Computed values

* TiSi2C3 in No. 119: DFT-PBEsol theoretical smallest valence-to-conduction band gap at the same k-point 0.755 eV
* Mg2CdN2 in No. 164: GW (G0W0 from PBE) theoretical smallest valence-to-conduction band gap at the same k-point 1.341 eV
* LaRbO2 in No. 166: AM05 theoretical smallest valence-to-conduction band gap at the same k-point 3.469 eV
* O3-NaRhO2 in R-3m: DFT (LDA) theoretical smallest valence-to-conduction band gap at the same k-point 1.424 eV [measured: band gap = 1.8 eV (298 K, UV-vis diffuse reflectance)]